First-principles data

rhombohedral GaAl₂InO₆ (space group R3) by DFT-PBE -> unit cell dimension a 5.069 Å, lattice parameter c 13.49 Å
triclinic ordered Sb₂Se₁.₅Te₁.₅ (space group P1), phosphorus substituting for tellurium (site 3 of 3), 1 out of 9 by PBE+D3(BJ) -> unit cell dimension a 4.102 Å, cell length b 7.115 Å, lattice parameter c 9.899 Å, mean distance between the dopant and its 6 nearest neighbours 2.869 Å, relative change in mean atomic volume -2.847 %
trigonal Ni₂Ir₃RuSi₃ (space group P3m1), silver substituting for iridium (next to 3 Ni, 1 Ru and 6 Si), 1 out of 12 by DFT-r2SCAN -> unit cell dimension a 3.870 Å, lattice parameter c 9.977 Å, mean distance between the dopant and its 10 nearest neighbours 2.689 Å, relative change in mean atomic volume 1.046 %
zinc-blende GaSb (space group F-43m), Sn substituting for Sb, 1 in 16 by DFT-PBEsol -> unit cell dimension a 6.108 Å, mean distance between the dopant and its 4 nearest neighbours 2.603 Å, relative change in mean atomic volume -0.220 %
ZrTi2N3 (space group Immm) by DFT-PBEsol -> unit cell dimension a 3.063 Å, cell length b 4.352 Å, lattice parameter c 9.198 Å, density 6.204 g/cm^3, average nearest-neighbor distance 2.121 Å, shortest interatomic distance 2.094 Å
monoclinic Sn₄Ge₂Se₃Te₃ (space group Pm) by DFT-r2SCAN -> unit cell dimension a 7.370 Å, cell length b 4.256 Å, lattice parameter c 11.10 Å
Pt2Mo-type Ni₂V, niobium substituting for vanadium, 11.1% Nb doping, -0.5% biaxial strain in the (100) plane by DFT-PBEsol -> unit cell dimension a 2.538 Å, cell length b 3.503 Å, lattice parameter c 7.466 Å, mean distance between the dopant and its 12 nearest neighbours 2.541 Å, relative change in mean atomic volume 1.255 %
Ga2AlAs3 (space group P63mc), Zn substituting for Ga (site 2 of 2), 1 in 12 by DFT-r2SCAN -> unit cell dimension a 3.988 Å, lattice parameter c 19.82 Å, mean distance between the dopant and its 4 nearest neighbours 2.447 Å, relative change in mean atomic volume -0.204 %
tetragonal Al₂CuCo (space group P4/mmm) by DFT-PBEsol -> unit cell dimension a 2.853 Å, lattice parameter c 5.926 Å
CdZnSeTe (space group R3m) by DFT-PBE -> unit cell dimension a 4.368 Å, lattice parameter c 21.36 Å, density 5.425 g/cm^3, average nearest-neighbor distance 2.578 Å, shortest interatomic distance 2.479 Å
rock-salt HfC, zirconium substituting for hafnium, 1 out of 16 by DFT (LDA) -> unit cell dimension a 4.583 Å, mean distance between the dopant and its 6 nearest neighbours 2.305 Å, relative change in mean atomic volume 0.285 %
rhombohedral GaScMgO₄ (space group R3m), indium substituting for magnesium, 1 out of 4 by DFT-r2SCAN -> unit cell dimension a 3.322 Å, lattice parameter c 25.69 Å, mean distance between the dopant and its 4 nearest neighbours 2.083 Å, relative change in mean atomic volume 3.654 %
tetragonal Cu₂S, phosphorus substituting for sulfur, P doping level: 6.25% by DFT-r2SCAN -> unit cell dimension a 4.058 Å, lattice parameter c 10.61 Å, mean distance between the dopant and its 6 nearest neighbours 2.269 Å, relative change in mean atomic volume 0.060 %
tetragonal NiCoFe₂ (space group P4/mmm) by DFT-PBE -> unit cell dimension a 2.529 Å, lattice parameter c 7.074 Å, density 8.418 g/cm^3, average nearest-neighbor distance 2.512 Å, shortest interatomic distance 2.508 Å
Sc4SSe3Te2, Br substituting for Te in a sheet, 1 in 4 by DFT-PBE -> unit cell dimension a 3.871 Å, cell length b 6.738 Å, out-of-plane distance between the outermost atoms 6.692 Å, mean distance between the dopant and its 3 nearest neighbours 2.771 Å, relative change in area per atom -1.583 %
GaAl2P3 (space group P1), Sn substituting for Al (site 2 of 4), 1 in 8 by DFT-PBE -> unit cell dimension a 3.958 Å, cell length b 6.393 Å, lattice parameter c 10.33 Å, mean distance between the dopant and its 4 nearest neighbours 2.570 Å, relative change in mean atomic volume 2.451 %
trigonal Al₃Pt₂ (space group P3̄m1) by DFT-r2SCAN -> unit cell dimension a 4.204 Å, lattice parameter c 5.198 Å [lab value: a = 4.207, c = 5.173 Å (Ni2Al3 type, powder XRD with LaB6 standard)]
Bi3SbSe2Te4, sheet by DFT-PBEsol -> unit cell dimension a 4.234 Å, cell length b 7.349 Å, out-of-plane distance between the outermost atoms 7.349 Å
tetragonal Pb₃S₂Se (space group I4/mmm), chlorine substituting for sulfur, 1 out of 10 by DFT-PBEsol -> unit cell dimension a 4.238 Å, lattice parameter c 17.97 Å, mean distance between the dopant and its 6 nearest neighbours 3.131 Å, relative change in mean atomic volume 0.953 %
lautite (CuAsS) (space group Pnma), cobalt substituting for copper, 1 out of 8 by DFT-PBE -> unit cell dimension a 11.44 Å, cell length b 3.808 Å, lattice parameter c 5.449 Å, mean distance between the dopant and its 4 nearest neighbours 2.249 Å, relative change in mean atomic volume -0.984 %
HgBa2CuO4 (space group P4/mmm), Sb substituting for Hg, 1 in 4 by DFT (LDA) -> unit cell dimension a 3.805 Å, lattice parameter c 9.306 Å, mean distance between the dopant and its 2 nearest neighbours 1.931 Å, relative change in mean atomic volume -1.035 %
monoclinic BiSbSe₂Te (space group P2/m) by PBE+D3(BJ) -> unit cell dimension a 7.235 Å, cell length b 4.165 Å, lattice parameter c 9.915 Å, conventional-cell β 104.1 deg
hexagonal NbP (space group P6̄m2) by DFT-PBE -> unit cell dimension a 3.329 Å, lattice parameter c 3.338 Å, density 6.419 g/cm^3, average nearest-neighbor distance 2.546 Å, shortest interatomic distance 2.546 Å [lab value: NbP (β, I41md): density = 6.54 g/cm³ (X-ray)]
orthorhombic TiPO₄ (space group Cmcm), germanium substituting for phosphorus, Ge doping level: 16.7% by DFT-PBEsol -> unit cell dimension a 5.478 Å, cell length b 8.032 Å, lattice parameter c 5.900 Å, mean distance between the dopant and its 4 nearest neighbours 1.752 Å, relative change in mean atomic volume 1.828 %
tetragonal TiZrBa₂O₆ (space group P4mm) by DFT-PBEsol -> unit cell dimension a 5.747 Å, lattice parameter c 4.180 Å, density 6.130 g/cm^3, average nearest-neighbor distance 2.139 Å, average distance between Ba and its 12 nearest neighbours 2.903 Å
PtSSe (space group P3m1), Al substituting for Pt (next to 6 Se), 1 in 8 by PBE+D3(BJ) -> unit cell dimension a 3.625 Å, lattice parameter c 10.25 Å, mean distance between the dopant and its 6 nearest neighbours 2.523 Å, relative change in mean atomic volume -1.391 %
monoclinic AlGaIn₄Sb₆ (space group Pm) by DFT-r2SCAN -> unit cell dimension a 7.874 Å, cell length b 4.539 Å, lattice parameter c 11.12 Å
delta-WN (space group P6̄m2) by DFT-PBE -> unit cell dimension a 2.869 Å, lattice parameter c 2.911 Å, density 15.83 g/cm^3, average nearest-neighbor distance 2.205 Å, shortest interatomic distance 2.205 Å [lab value: a = 2.893, c = 2.826 Å (hexagonal, WC type (Bh), possibly oxygen-containing), density = 15940 kg/m³ (hexagonal)]
rhombohedral Al₃BAs₄ (space group R3m), zinc substituting for aluminum (site 3 of 3), 1 out of 12 by DFT-r2SCAN -> unit cell dimension a 3.848 Å, lattice parameter c 38.53 Å, mean distance between the dopant and its 4 nearest neighbours 2.411 Å, relative change in mean atomic volume -0.434 %
AuSn2 (space group Pbca) by DFT-PBEsol -> unit cell dimension a 6.925 Å, cell length b 7.030 Å, lattice parameter c 11.83 Å [lab value: a = 6.909, b = 7.037, c = 11.789 Å (diffraction, on the paper's own axes)]
SrMgSe2 (space group R-3m), under -1.5% of biaxial strain in the (0001) plane ({111} on the underlying cubic axes) by DFT-PBEsol -> unit cell dimension a 4.063 Å, lattice parameter c 20.36 Å
hexagonal CuS, selenium substituting for sulfur (5-fold site), 1 out of 18 by DFT-PBEsol -> unit cell dimension a 3.760 Å, lattice parameter c 16.23 Å, mean distance between the dopant and its 5 nearest neighbours 2.328 Å, relative change in mean atomic volume 1.120 %